Computed values

hybrid DFT (HSE06) predicts that triclinic H2KO6RbS2 (P1, triclinic) (1 + 1 superlattice) has a formation energy of -1.49 eV per atom.

SevenNet-0+D3(BJ) (machine-learned potential) gives orthorhombic AgC4CuN6 (Amm2, orthorhombic) (2 + 2 superlattice) (remark: doubtful: it relaxed to a cell whose proportions differ from the given one's by over 8%) a mean atomic volume of 13.7 Å³/atom.

PET-MAD-S 1.6 (machine-learned potential) gives hexagonal Ag2GeSiY2 (P-6m2, hexagonal) (1 + 1 superlattice) a mean atomic volume of 21.0 Å³/atom.

DFT-PBEsol predicts that Cr3Si-type Mo3Pt has a formation energy of -0.14 eV per atom.

HSE12s gives Ta2MoFe (P4/mmm) a magnetic moment per atom of 0.38 μB/atom.

hybrid DFT (HSE06) predicts that trigonal AsCu3PY (P-3m1, trigonal) (2 + 2 superlattice) has a theoretical band gap E_g of 0.00 eV.

SevenNet-0+D3(BJ) (machine-learned potential) gives trigonal AsBr2MoPW (P3m1, trigonal) (1 + 1 superlattice) (remark: doubtful: it relaxed to a cell whose proportions differ from the given one's by over 8%) a formation energy of -0.37 eV per atom.

hybrid DFT (HSE06) gives orthorhombic Co2Hf4NiPd (Pmm2, orthorhombic) (1 + 1 superlattice) a density of electronic states g(E) within roughly 0.4 eV on either side of the Fermi level of 0.498 states/eV per atom.

DFT (r2SCAN) predicts that V4AlInC2 (P-3m1) (2 + 2 superlattice) has a density of electronic states g(E) within roughly 0.4 eV on either side of the Fermi level of 0.601 states/eV per atom.

PET-OMat-S (machine-learned potential) predicts that tetragonal Co2SiZn (P4/mmm, tetragonal) has an incompressibility of 180 GPa.

HSEsol gives orthorhombic PtSi a theoretical band gap E_g of 0.00 eV. Experimentally, it has a band gap of 0 eV (B31, a metal, no gap).

MS2 predicts that monoclinic S2Se2SrY2 (P2, monoclinic) (2 + 2 superlattice) has a directionally averaged hole effective mass (harmonic mean) of 0.727 m₀.

DFT-PBEsol gives FeNiPd3Au (Pmmm) (1 + 1 superlattice) a mean atomic volume of 13.9 Å³/atom.

DFT (r2SCAN) gives orthorhombic PdPtY6Zn4 (Pmmm, orthorhombic) (2 + 2 superlattice) a density of electronic states g(E) within roughly 0.4 eV on either side of the Fermi level of 0.612 states/eV per atom.

PET-OMat-S (machine-learned potential) predicts that tetragonal Co2IrPtZr8 (P4212, tetragonal) (2 + 2 superlattice) has an incompressibility of 121 GPa.

DFT-PBEsol gives NiAs-type MgTe (P63/mmc) a mean atomic volume of 25.8 Å³/atom. In the lab, MgTe (P63mc) shows a volume of 33.00 Å³/atom (diffraction).